orthorhombic HfZrFeNi in Amm2, no. 38 | HISS | calculated band gap Eg 0.00 eV
rhombohedral CsScO2 in R-3m, no. 166 | HSE | calculated band gap Eg 3.61 eV
tetragonal Ta4WRu in P4/mmm, no. 123 | WC | calculated band gap Eg 0.00 eV
CsK2Au3As2 in R-3m | SCAN0 | calculated band gap Eg 2.52 eV
tetragonal HfSiO4 in I41/amd, no. 141 | TASK | calculated band gap Eg 6.88 eV [experimental value: HfSiO4 (amorphous): band gap = 6.0 eV]
rhombohedral Cr3Mo3Si2 in R-3, no. 148, superlattice, 2/2 stacking | GGA-PBEsol | calculated band gap Eg 0.00 eV
rhombohedral GaAlO3 in R3c, no. 161 | WC | calculated band gap Eg 4.00 eV [experimental value: GaAlO3 (alloy, R-3c): band gap = 6.45 eV (film, XPS energy-loss onset)]
SiTe2 in Pa-3 | HSE | calculated band gap Eg 0.00 eV
monoclinic Sr2Ag2Pd2ZnGe3 in P2, no. 3, superlattice, 2/2 stacking | HSE | calculated band gap Eg 0.00 eV
AgAuAl2S4 in P3m1, 3 + 3 superlattice | DSH | calculated band gap Eg 2.36 eV
rhombohedral NaLiPbGeCl6 in R3, no. 146 | r2SCAN0 | calculated band gap Eg 5.69 eV
orthorhombic TiIr5 in Cmmm, no. 65 | r²SCAN | calculated band gap Eg 0.00 eV
orthorhombic Cu3In in Pmmn, no. 59 | HISS | calculated band gap Eg 0.00 eV
L12 Ni3Sn in Pm-3m, no. 221 | PBEsol+DMFT | calculated band gap Eg 0.00 eV [experimental value: Ni3Sn (P63/mmc): band gap = 0 eV (metallic, no gap)]
Lu2BiO2 in I4/mmm | LDA | calculated band gap Eg 0.00 eV [experimental value: band gap = 0 eV (ThCr2Si2 type, a metal, no gap)]
rhombohedral HgAsP in R3m, no. 160 | HSE (remark: doubtful) | calculated band gap Eg 0.46 eV